First-principles data

* ruthenium nickel chloride RuNiCl<sub>6</sub>, 2D sheet, biaxial strain ε<sub>∥</sub> = +1%: MACE-MPA-0 (machine-learned potential) (remark: without LO-TO splitting) highest Γ-point phonon frequency 303 cm⁻¹
* zirconium molybdenum sulfide ZrMoS<sub>4</sub> (space group P-6m2, No. 187): r2SCAN+rVV10 (remark: without LO-TO splitting) highest Γ-point phonon frequency 431 cm⁻¹
* ordered Ga<sub>0.5</sub>Al<sub>0.5</sub>Sb (space group P3m1, No. 156), biaxially strained by -3% in the (11-20) plane: PBE (remark: without LO-TO splitting) highest Γ-point phonon frequency 325 cm⁻¹
* AlBN<sub>2</sub> (space group P-4m2, No. 115), +2.4% shear deformation between [100] and [001]: LDA (remark: without LO-TO splitting) highest Γ-point phonon frequency 963 cm⁻¹
* ordered Ge<sub>0.375</sub>Si<sub>0.625</sub> (space group Cm, No. 8), uniaxial strain ∥ [100]: -1.5%: PBEsol (remark: without LO-TO splitting) highest Γ-point phonon frequency 490 cm⁻¹
* TiNbCN (space group P4/mmm, No. 123): MACE-MPA-0 (machine-learned potential) (remark: without LO-TO splitting) highest Γ-point phonon frequency 525 cm⁻¹
* Pb2Zr7O16 (space group R-3): MACE-MPA-0 (machine-learned potential) (remark: without LO-TO splitting) highest Γ-point phonon frequency 713 cm⁻¹
* rutile-type ZrO<sub>2</sub>: PBEsol (remark: without LO-TO splitting) highest Γ-point phonon frequency 769 cm⁻¹; vs observed: ZrO2 (monoclinic, P21/c): highest zone-centre phonon 753 cm⁻¹ (powder, Raman spectroscopy)
* SnSi5 (space group P3m1): PBE (remark: without LO-TO splitting) highest Γ-point phonon frequency 483 cm⁻¹
* lead tin germanide PbSnGe<sub>2</sub> (space group R3m, No. 160): PBE (remark: without LO-TO splitting) highest Γ-point phonon frequency 203 cm⁻¹
* ScSbSeTe<sub>2</sub> (space group P2<sub>1</sub>/m, No. 11): LDA (remark: without LO-TO splitting) highest Γ-point phonon frequency 254 cm⁻¹
* wurtzite AlSb (space group P6<sub>3</sub>mc, No. 186): PET-OMAD-S (machine-learned potential) (remark: without LO-TO splitting) highest Γ-point phonon frequency 318 cm⁻¹; vs observed: AlSb (F-43m): highest zone-centre phonon 319 cm⁻¹ (infrared reststrahlen reflectivity)
* intermetallic AlWMo (space group I4mm, No. 107): PBEsol (remark: without LO-TO splitting) highest Γ-point phonon frequency 344 cm⁻¹
* Al2CTe (space group R3m): rev-vdW-DF2 (remark: without LO-TO splitting) highest Γ-point phonon frequency 677 cm⁻¹
* intermetallic SnPt<sub>3</sub> (space group Pm-3m, No. 221), keeping the VPt<sub>3</sub> lattice: PBEsol (remark: without LO-TO splitting) highest Γ-point phonon frequency 230 cm⁻¹
* CaMgFeH6 (space group F-43m): PBEsol (remark: without LO-TO splitting) highest Γ-point phonon frequency 1808 cm⁻¹